formula; symmetry; case; method; remark; result; measured
tetragonal IrBaGe3; I4mm; Si_Ge (4-fold site), 1/15 substitution; optB88-vdW; doubtful: it includes the strain energy of another functional's geometry; ΔE_sub 0.04 eV; -
trigonal Ta2SrBa3O9; P-3m1; S_O (6-fold site), 1/27 substitution; r²SCAN; -; ΔE_sub 2.71 eV; -
FeSi; -; (110) film, about 14 Å thick, with Ru for the outermost Fe; rev-vdW-DF2; -; DOS near E_F (about ±0.2 eV) 0.282 states/eV per atom; -
Y3Cu2; Cmmm; -; PBEsol; -; lowest Γ-point phonon frequency excluding acoustic modes (imaginary reported as negative) 86.23 cm⁻¹; -
tetragonal Ga2Co2Y(100) surface; I4/mmm; slab thickness = 4.0 Å; r²SCAN; -; "DOS near E_F (about ±0.2 eV) 0.961 states/eV per atom; electron spin polarization in an energy window around E_F -42.78 %; largest local spin magnetic moment μ_spin 1.557 Bohr magnetons"; -
Ti4NbGa3; I4/mmm; (100) surface, 4.4 Å film; r²SCAN; -; work function Φ 4.21 eV; -
MgHf2Ir3; P4/mmm; (101) surface, 9.0 Å film; r²SCAN+SOC; -; work function Φ 3.70 eV; -
RbPS3; Immm; neutral S vacancy (3-fold site), 40-atom cell, from the pure elements; rVV10; doubtful: it includes the strain energy of another functional's geometry; E_f 1.00 eV; -
ScCoTiSi2; C2/m; neutral Si vacancy (3-fold site), 30-atom cell, from the pure elements; PET-OMat-S (machine-learned potential); -; E_f 3.10 eV; -
AgCuZn2; I-4m2; (100) surface, 9.3 Å film; LDA; doubtful: it includes the strain energy of another functional's geometry; E_surf 1.49 J/m²; -
tetragonal ZrBaN2; I-42d; -; r²SCAN; -; formation energy per atom -1.50 eV/atom; -
monoclinic MoVAs4(010) surface; Cm; slab thickness = 4.9 Å; HSE12s; -; DOS near E_F (about ±0.2 eV) 0.433 states/eV per atom; -
W2Ru3Ir3; Pm; neutral W vacancy (site 1 of 2), 32-atom cell; r²SCAN+D3(BJ)-ATM; -; DOS near E_F (about ±0.4 eV) 0.732 states/eV per atom; -
rhombohedral AlZn2AgLa4; R-3m; Sn_Al, 1/4 substitution; HSE06; -; DOS near E_F (about ±0.4 eV) 0.790 states/eV per atom; -
double perovskite WCaBa2O6(110) surface; Fm-3m; slab thickness = 11.8 Å; HSE06; -; computed band gap 3.97 eV; bulk WCaBa2O6 (I4/m): band gap = 3.6 eV (powder, diffuse reflectance)
D019 Fe3Ga; P63/mmc; (10-10) surface, 13.2 Å film; r²SCAN; -; magnetic moment per atom 1.83 μB per atom; -
cubic AlCuAgMn; F-43m; -; AM05; -; largest local spin magnetic moment μ_spin 3.653 Bohr magnetons; -
tetragonal Ag3PdLa4(110) surface; P4/mmm; slab thickness = 7.9 Å; HSE06; doubtful: it includes the strain energy of another functional's geometry; E_surf 0.79 J/m²; -
trigonal K2O; P-3m1; -; PBEsol; -; "lattice parameter along the a axis 4.058 Å; density 1.746 g cm⁻³; mean nearest-neighbor separation 2.607 Å; average bond length from K to its 3 closest atoms 2.607 Å"; K2O (CaF2 type, Fm-3m): density = 2.32 g/cm³
PdTl2F5; P4/mmm; neutral F vacancy (1-fold site), 32-atom cell, from the pure elements; SevenNet-l3i5 (machine-learned potential); -; E_f 2.53 eV; -
orthorhombic Cd4PbTe5(100) surface; Imm2; slab thickness = 4.6 Å; LDA; -; VBM depth below vacuum 5.66 eV; -
Ti2SnPtS8; P3m1; neutral Ti vacancy (site 1 of 2), 36-atom cell; rev-vdW-DF2; doubtful: the moment doesn't fit the electron count, so bands are partly filled on this k-mesh; computed ε(lowest unoccupied) − ε(highest occupied) 0.000 eV; -
trigonal RhLiKF6(11-20) surface; P312; slab thickness = 10.5 Å; r²SCAN; -; "mean nearest-neighbor separation 1.948 Å; extent of the slab's atomic coordinates along the surface normal 9.652 Å; shortest interatomic contact 1.714 Å"; -
triclinic Ga3Al3P5As; P1; -; PBEsol; -; "reciprocal of the direction-averaged inverse hole effective mass 0.274 m_0; Hill-averaged shear modulus G_H 47.59 GPa; Young's modulus (Voigt–Reuss–Hill average) 119.9 GPa; ω_max(Γ) of the simulation cell 437.8 cm⁻¹; Ga6P5As–Al6P5As mixing energy (C2 endmembers as reference) 3.968 meV atom⁻¹; Poisson's ratio (Hill) 0.260"; -